First-principles data

- scheelite-type barium tungstate: DFT (r2SCAN) electronic part of the relative permittivity at the r²SCAN level 3.27
- tellurium dioxide (No. 19): DFT (r2SCAN) electronic part of the relative permittivity at the r²SCAN level 5.18; vs measured: TeO2 (alpha, tetragonal paratellurite, P41212): electronic permittivity 5.38 (single crystal, along c, 300 K, FT-IR reflectance)
- BePb₂O₃ (No. 155): DFT (r2SCAN) electronic part of the relative permittivity at the r²SCAN level 3.88
- Ta₃Pb₂TlO₁₀ (No. 25): DFT (r2SCAN) electronic part of the relative permittivity at the r²SCAN level 5.02
- AcLaO₂Te (No. 107): DFT (r2SCAN) electronic part of the relative permittivity at the r²SCAN level 5.88
- Al₂YSbS₆ (No. 6): DFT (r2SCAN) electronic part of the relative permittivity at the r²SCAN level 5.92
- SnHfS₃ (No. 62): DFT (r2SCAN) electronic part of the relative permittivity at the r²SCAN level 7.96
- NaInSe2 (R-3m): DFT (r2SCAN) electronic part of the relative permittivity at the r²SCAN level 6.47